First-principles data

We ran LDA on CdZrSi2O7 in C2 and found that its electron band mass is 0.55 m0.
We ran CHGNet 0.3.0 (machine-learned potential) on Pt4MgGa5 in Cm and found that its atomic volume is 17.2 A^3/atom.
We ran r²SCAN on HfGa2-type TiAl2 (under biaxial strain of +3% in the (001) plane) and found that its atomic volume is 16.3 A^3/atom. When unstrained TiAl2 (Cmmm) is measured, the volume is 16.09 Å³/atom (diffraction).
When In8N3As4Bi in P3m1 is calculated with OFR2, the N(E) within ~0.4 eV of EF is 0.171 states/eV per atom.